Pb2Sn2I7Br, nanosheet, in-plane strain: +1%, biaxial by HSE → calculated bandgap energy 2.8 eV
IrMoO5 (Amm2), -1.2% biaxial strain in the (001) plane by rSCAN → DOS within ~0.2 eV of EF 0.235 states/eV per atom
hexagonal cadmium(II) telluride by GGA-PBE (remark: doubtful) → static εr 12; vs lab value: CdTe (zincblende, F-43m): static permittivity 10.2 (300 K)
NbCoPb (F-43m), (110) biaxial strain, ε = +1.5% by PET-OMAD-S (machine-learned potential) (remark: without LO-TO splitting) → highest phonon wavenumber at q = 0 (without LO–TO splitting) 235 cm^-1
Cu2ZnSnSe4 (I-42m), +1.5% biaxial strain in the (100) plane by PET-MAD-S 1.6 (machine-learned potential) → mean atomic volume 23 Å3/atom; vs lab value: unstrained Cu2ZnSnSe4 (I-42m): volume 22.93 Å³/atom (diffraction)
ErCo4In6 (I-42m) by GGA-PBE → mean atomic volume 20 Å3/atom
Ba2SrTi3O9 (Cmmm), (001) biaxial strain, ε = +1% by r²SCAN → mean atomic volume 13 Å3/atom
VSSe (P-6m2), +2% biaxial strain in the (0001) plane by GGA-PBE → DOS within ~0.2 eV of EF 0.477 states/eV per atom, spin polarization around the Fermi energy -38.24 %, largest on-site spin moment 0.729 Bohr magnetons
GdRu2Al10 (Cmcm) by PBE+U → largest on-site spin moment 6.920 Bohr magnetons
copper silver sulfide (Cmcm), (010) biaxial strain, ε = -1.2% by GGA-PBE (remark: without LO-TO splitting) → highest phonon wavenumber at q = 0 (without LO–TO splitting) 303 cm^-1
Ga2Al3P2As3 (Imm2), -1% biaxial strain in the (100) plane by GFN1-xTB (tight binding) → mean atomic volume 22 Å3/atom
zinc selenate (Cmcm) by PET-OMat-S (machine-learned potential) → mean atomic volume 13 Å3/atom
Sr2ZrTiO6 (Fm-3m) by GGA-PBE → lattice parameter along the a axis 8.111 angstrom, crystal density 5.108 g/cm³, average nearest-neighbor distance ⟨dNN⟩ 2.161 angstrom
LaYAl2O6 (R32), +2.4% uniaxial strain along [11-20] by r²SCAN → axial stress under uniaxial loading (tensile positive) 7.394 GPa
vanadium(IV) carbide (Fm-3m), in the TaC lattice by GGA-PBE → net magnetic moment μ 0.0 μ_B/atom
Hf3SnSSe7, nanosheet by HSE03 → calculated bandgap energy 0.7 eV
Ca2HfZrO6 (Fm-3m) by GGA-PBE → min. optical phonon freq. at Γ (imag. as negative) -228.8 cm^-1
AlB2N3 (P63mc), +0.5% biaxial strain in the (0001) plane by LDA → lattice parameter along the a axis 2.738 angstrom, unit-cell parameter c 13.53 angstrom, crystal density 3.427 g/cm³, average nearest-neighbor distance ⟨dNN⟩ 1.590 angstrom, min. B–1NN distance 1.511 angstrom, longest B–X distance (X = first-shell neighbor) 1.668 angstrom
ordered InP0.8As0.2 (I-4) by GFN1-xTB (tight binding) → min. optical phonon freq. at Γ (imag. as negative) 58.74 cm^-1
GaAlSb2 (Cm), +6.75% shear strain between [100] and [010] by rSCAN (remark: doubtful) → electron effective mass m* 0.13 m_e
CsSnBrCl2 perovskite (P4/mmm) by PET-MAD-S 1.6 (machine-learned potential) → G_VRH 9.86 GPa, Young's modulus (Voigt–Reuss–Hill average) 25.97 GPa, elastic constant C11 50.87 GPa, elastic constant C12 12.81 GPa, elastic constant C13 8.72 GPa, elastic constant C33 50.53 GPa
silicon(IV) bromide (P2_1/c), uniaxial strain ε = -0.75% along [001] by HSE → calculated min. direct gap 5.392 eV
PbSrTi2O6 (P4mm) by GGA-PBE (remark: without LO-TO splitting) → highest phonon wavenumber at q = 0 (without LO–TO splitting) 773 cm^-1
ordered Mg0.125Zn0.875O (Pm), uniaxial strain ε = +1.6% along [010] by rigid-ion Morse (force field) → strain energy 0.902 meV atom⁻¹, axial stress under uniaxial loading (tensile positive) 1.537 GPa
α-SnS (Pnma), -0.5% uniaxial strain along [001] by rev-vdW-DF2 → direction-averaged hole mass mh (harmonic mean) 0.277 m_e, strain energy 0.058 meV atom⁻¹, axial stress under uniaxial loading (tensile positive) -0.106 GPa; vs lab value: unstrained SnS (orthorhombic, Pnma): hole mass 0.95 m_e (density-of-states)
InS (P63mc) by r²SCAN (remark: doubtful) → DOS within ~0.2 eV of EF 0.487 states/eV per atom, mean carrier speed at the Fermi energy 5.400 10⁵ m/s
Ni3Cu3Sn2 (Pm), uniaxial strain ε = -2% along [100] by r²SCAN → lattice parameter along the a axis 4.508 angstrom, b lattice parameter 4.306 angstrom, unit-cell parameter c 5.402 angstrom, crystal density 9.567 g/cm³, average nearest-neighbor distance ⟨dNN⟩ 2.546 angstrom, min. Cu–1NN distance 2.517 angstrom
ordered AlP0.75As0.25 (Amm2), uniaxial strain ε = -1.2% along [010] by LDA → electron effective mass m* 0.30 m_e
PtAl5 (P4/mmm) by MACE-MPA-0 (machine-learned potential) → enthalpy of formation -0.3 eV/atom
lanthanum scandium oxide (P2/m) by SevenNet-0 (machine-learned potential) → min. optical phonon freq. at Γ (imag. as negative) -126.6 cm^-1
IrCuAl6 (P-6m2), at 2.5 GPa by RPBE → mean atomic volume 16 Å3/atom
NaLiIr2O4 (P2/m), +2.4% biaxial (010) strain at constant perpendicular cell length by r²SCAN → calculated bandgap energy 1.6 eV